First-principles data

alpha-ThSi2-type lanthanum disilicide [I4₁/amd, No. 141] was studied in optB88-vdW, where its calculated electronic band gap equals 0.00 eV. Experimentally, LaSi2 (I41/amd) has a band gap of 0 eV (tetragonal, a metal, no gap). Within MS2, sodium bromate (NaBrO₃) [P2₁3, No. 198] is found to have a V/N of 15.0 Å³/atom. In the lab, it shows a volume of 15.09 Å³/atom (diffraction). Within r²SCAN+D4, rhombohedral lanthanum aluminate is found to have a C33 of 413 GPa, a C44 of 125 GPa and a C66 of 109 GPa. Measurements on it find a C33 of 411 GPa (Brillouin scattering and ultrasound), a C44 of 121 GPa (Brillouin scattering and ultrasound) and a C66 of 93 GPa (Brillouin scattering and ultrasound). cubic perovskite barium iridate was studied in PBE+D3, where its longitudinal sound speed equals 5.23 km/s, its transverse sound velocity v_t equals 2.66 km/s and its Debye characteristic temperature equals 376 K. Experiment gives BaIrO3 (3C) a Debye temperature of 335 K (calorimetric, low-temperature specific heat).